At the r²SCAN level, tetragonal TlInSeBr6 (space group I-4) shows a cell parameter a of 7.272 Å, a c-axis length of 10.76 Å, a crystal density of 5.122 g/cm^3 and an average nearest-neighbor distance ⟨dNN⟩ of 2.781 Å. At the HSE06 level, tetragonal Na2TlPO4 (space group I-42m) shows a cell parameter a of 5.620 Å, a c-axis length of 7.487 Å, a crystal density of 4.850 g/cm^3 and an average nearest-neighbor distance ⟨dNN⟩ of 1.907 Å. According to HSE06, monoclinic indium niobate (space group P2/c) has a cell parameter a of 4.844 Å, a b of 5.791 Å, a c-axis length of 5.140 Å, a crystal density of 6.260 g/cm^3, an average nearest-neighbor distance ⟨dNN⟩ of 1.946 Å and an angle between the a and c axes of the conventional cell of 91.11 deg. Measurements on it find a = 4.836, b = 5.771, c = 5.144 Å (powder X-ray diffraction, on the paper's own axes). According to r²SCAN, tetragonal CaNiAsN (space group P4/nmm) has a cell parameter a of 3.691 Å, a c-axis length of 8.664 Å, a crystal density of 5.282 g/cm^3 and an average nearest-neighbor distance ⟨dNN⟩ of 2.062 Å. At the r²SCAN level, Ti2Pt2NiCuAl2 (space group P-4m2) shows a cell parameter a of 4.304 Å, a c-axis length of 6.089 Å, a crystal density of 9.747 g/cm^3 and an average nearest-neighbor distance ⟨dNN⟩ of 2.627 Å. According to r²SCAN, TlHBr2 (space group I4/mcm) has a cell parameter a of 7.472 Å, a c-axis length of 8.052 Å, a crystal density of 5.396 g/cm^3, an average nearest-neighbor distance ⟨dNN⟩ of 2.140 Å and an average nearest-neighbor distance for bromine atoms of 1.703 Å. At the r²SCAN level, B27-titanium monoboride shows a cell parameter a of 6.104 Å, a b of 3.047 Å, a c-axis length of 4.556 Å, a crystal density of 4.599 g/cm^3 and an average nearest-neighbor distance ⟨dNN⟩ of 2.080 Å. In experiments on it, a = 6.14, c = 4.57 Å (polycrystal, Debye-Scherrer X-ray powder diffraction, on the paper's own axes) and the density is 4.56 g/cm³ (orthorhombic, theoretical (X-ray) density). At the r2SCAN+D3(BJ) level, monoclinic IrSnSe4 (space group C2/m) (+0.8% equibiaxial strain in (100)) shows a cell parameter a of 11.46 Å, a b of 3.743 Å, a c-axis length of 6.700 Å, a crystal density of 7.426 g/cm^3, an average nearest-neighbor distance ⟨dNN⟩ of 2.525 Å and a d_min(Sn–first shell) of 2.712 Å. At the r²SCAN level, trigonal In4Al2P3Sb3 (space group P3m1) shows a cell parameter a of 4.316 Å, a c-axis length of 21.16 Å, a crystal density of 4.725 g/cm^3, an average nearest-neighbor distance ⟨dNN⟩ of 2.574 Å, a d_min(Al–first shell) of 2.364 Å and a largest Al–ligand distance in the first coordination shell of 2.670 Å. At the r²SCAN level, hexagonal Y2Ni2Te (space group P-6m2) (-1% equibiaxial strain in (0001)) shows a cell parameter a of 3.984 Å, a c-axis length of 7.991 Å, a crystal density of 6.392 g/cm^3, an average nearest-neighbor distance ⟨dNN⟩ of 2.727 Å, a d_min(Te–first shell) of 3.161 Å and a largest Te–ligand distance in the first coordination shell of 3.161 Å. According to r²SCAN, BaWS4 (space group I41/a) has a cell parameter a of 6.519 Å, a c-axis length of 16.30 Å, a crystal density of 4.310 g/cm^3, an average nearest-neighbor distance ⟨dNN⟩ of 2.369 Å and an average nearest-neighbor distance around Ba (CN = 8) of 3.291 Å. At the r²SCAN level, TiCo2Pt (space group P4/mmm) (-0.75% biaxial strain in the (001) plane) (remark: doubtful) shows a cell parameter a of 3.665 Å, a c-axis length of 3.814 Å, a crystal density of 11.69 g/cm^3, an average nearest-neighbor distance ⟨dNN⟩ of 2.592 Å, a d_min(Co–first shell) of 2.592 Å and a largest Co–ligand distance in the first coordination shell of 2.645 Å. At the r²SCAN level, tetragonal Mg3ZnO4 (space group P4/nmm) shows a cell parameter a of 2.984 Å, a c-axis length of 16.86 Å, a crystal density of 4.476 g/cm^3 and an average nearest-neighbor distance ⟨dNN⟩ of 2.098 Å. At the PBEsol level, trigonal dicesium hexachloroplutonate (space group P-3m1) (+2.4% equibiaxial strain in (11-20)) shows a cell parameter a of 7.481 Å, a c-axis length of 6.174 Å, a crystal density of 4.086 g/cm^3, an average nearest-neighbor distance ⟨dNN⟩ of 2.811 Å, a d_min(Cs–first shell) of 3.643 Å and a largest Cs–ligand distance in the first coordination shell of 3.827 Å. Measurements on unstrained Cs2PuCl6 (J1_13 type, P-3m1) find a = 7.44, c = 6.04 Å. According to HSE06+D3, 4H-tin disulfide has a cell parameter a of 3.648 Å, a c-axis length of 12.17 Å, a crystal density of 4.329 g/cm^3, an average nearest-neighbor distance ⟨dNN⟩ of 2.557 Å, a d_min(S–first shell) of 2.557 Å and a largest S–ligand distance in the first coordination shell of 2.557 Å. Experimentally, it has a = 3.65, c = 11.8 Å (berndtite-4H). Experimentally, SnS2 (P-3m1) has a density of 4.5 g/cm³ (288 to 298 K). At the r²SCAN level, rhombohedral MgZn3O4 (space group R-3m) shows a cell parameter a of 3.012 Å, a c-axis length of 29.47 Å, a crystal density of 6.121 g/cm^3, an average nearest-neighbor distance ⟨dNN⟩ of 2.122 Å, a d_min(Zn–first shell) of 2.135 Å and a largest Zn–ligand distance in the first coordination shell of 2.144 Å. According to r²SCAN, rhombohedral LiSnAs (space group R-3m) (-2% equibiaxial strain in (10-10)) has a cell parameter a of 4.232 Å, a c-axis length of 25.55 Å, a crystal density of 5.128 g/cm^3, an average nearest-neighbor distance ⟨dNN⟩ of 2.658 Å, a d_min(Li–first shell) of 2.599 Å and a largest Li–ligand distance in the first coordination shell of 2.945 Å. At the HSE06 level, sphene (calcium titanium silicate) (space group C2/c) shows a cell parameter a of 6.596 Å, a b of 8.680 Å, a c-axis length of 7.043 Å, a crystal density of 3.535 g/cm^3, an average nearest-neighbor distance ⟨dNN⟩ of 1.767 Å and an angle between the a and c axes of the conventional cell of 114.0 deg. In experiments on CaTiSiO5 (C2/c), the density is 3480 kg/m³ (titanite). According to HSE06, rhombohedral ZnCd4S2Se3 (space group R3m) (-1% equibiaxial strain in (0001)) has a cell parameter a of 4.155 Å, a c-axis length of 52.32 Å, a crystal density of 5.197 g/cm^3, an average nearest-neighbor distance ⟨dNN⟩ of 2.540 Å, a d_min(Cd–first shell) of 2.533 Å and a largest Cd–ligand distance in the first coordination shell of 2.647 Å. According to PBEsol, trigonal InGaP2 (space group P3m1) has a cell parameter a of 3.986 Å, a c-axis length of 6.594 Å, a crystal density of 4.511 g/cm^3, an average nearest-neighbor distance ⟨dNN⟩ of 2.405 Å, a d_min(In–first shell) of 2.493 Å and a largest In–ligand distance in the first coordination shell of 2.545 Å. According to r²SCAN, tetragonal BeCd4Te5 (space group I-4) has a cell parameter a of 10.04 Å, a c-axis length of 6.389 Å, a crystal density of 5.651 g/cm^3, an average nearest-neighbor distance ⟨dNN⟩ of 2.650 Å and an average nearest-neighbor distance around Cd (CN = 4) of 2.836 Å. According to r²SCAN, orthorhombic HfZrPt2Ga4 (space group Amm2) (P = 12 GPa) has a cell parameter a of 6.222 Å, a b of 4.162 Å, a c-axis length of 9.644 Å, a crystal density of 12.48 g/cm^3, an average nearest-neighbor distance ⟨dNN⟩ of 2.536 Å and a d_min(Zr–first shell) of 2.763 Å. At the r2SCAN+D3(BJ) level, monoclinic Nb2CSeTe (space group Cm) shows a cell parameter a of 5.816 Å, a b of 3.364 Å, a c-axis length of 9.363 Å, a crystal density of 7.332 g/cm^3, an average nearest-neighbor distance ⟨dNN⟩ of 2.435 Å and an average nearest-neighbor distance around Se (CN = 3) of 2.613 Å. According to r²SCAN, CrMn2Ni (space group P4/mmm) (remark: doubtful) has a cell parameter a of 3.000 Å, a c-axis length of 5.815 Å, a crystal density of 7.000 g/cm^3, an average nearest-neighbor distance ⟨dNN⟩ of 2.557 Å, a d_min(Ni–first shell) of 2.542 Å and a largest Ni–ligand distance in the first coordination shell of 3.000 Å. At the r²SCAN level, rhombohedral InGaN2 (space group R3m) shows a cell parameter a of 3.360 Å, a c-axis length of 16.59 Å, a crystal density of 6.531 g/cm^3, an average nearest-neighbor distance ⟨dNN⟩ of 1.997 Å, a d_min(In–first shell) of 2.110 Å and a largest In–ligand distance in the first coordination shell of 2.174 Å. According to r²SCAN, cubic Sc3InN4 (space group Pm-3m) (P = 5 GPa) has a cell parameter a of 4.518 Å, a crystal density of 5.503 g/cm^3, an average nearest-neighbor distance ⟨dNN⟩ of 2.259 Å, a d_min(Sc–first shell) of 2.259 Å, a largest Sc–ligand distance in the first coordination shell of 2.259 Å and a relative volume change of -2.318 %. At the HSE06 level, trigonal Pb2SnS2Te (space group P-3m1) (+2.4% strain applied along the [0001] axis) shows a cell parameter a of 4.276 Å, a c-axis length of 10.81 Å, a crystal density of 7.030 g/cm^3, an average nearest-neighbor distance ⟨dNN⟩ of 3.016 Å, a d_min(Te–first shell) of 3.220 Å and a largest Te–ligand distance in the first coordination shell of 3.220 Å. At the HSE06 level, monoclinic In2AlGaP2Sb2 (space group Cm) (-1.6% equibiaxial strain in (010)) shows a cell parameter a of 13.93 Å, a b of 4.279 Å, a c-axis length of 7.236 Å, a crystal density of 4.942 g/cm^3, an average nearest-neighbor distance ⟨dNN⟩ of 2.487 Å and a d_min(Sb–first shell) of 2.617 Å. According to r²SCAN, tetragonal TiPd2In (space group P4/mmm) has a cell parameter a of 3.251 Å, a c-axis length of 6.320 Å, a crystal density of 9.336 g/cm^3 and an average nearest-neighbor distance ⟨dNN⟩ of 2.741 Å. At the r2SCAN+D3(BJ) level, rhombohedral HfSn2Se6 (space group R-3) shows a cell parameter a of 6.610 Å, a c-axis length of 18.81 Å, a crystal density of 6.227 g/cm^3, an average nearest-neighbor distance ⟨dNN⟩ of 2.700 Å, a d_min(Hf–first shell) of 2.698 Å and a largest Hf–ligand distance in the first coordination shell of 2.698 Å. At the r2SCAN+D3(BJ) level, trigonal HfZr2Se3Te3 (space group P3m1) shows a cell parameter a of 3.856 Å, a c-axis length of 19.57 Å, a crystal density of 6.460 g/cm^3, an average nearest-neighbor distance ⟨dNN⟩ of 2.776 Å, a d_min(Hf–first shell) of 2.691 Å and a largest Hf–ligand distance in the first coordination shell of 2.692 Å. According to PBEsol, tetragonal KAgH3 (space group I4/mmm) has a cell parameter a of 5.463 Å, a c-axis length of 8.444 Å, a crystal density of 3.953 g/cm^3 and an average nearest-neighbor distance ⟨dNN⟩ of 1.945 Å.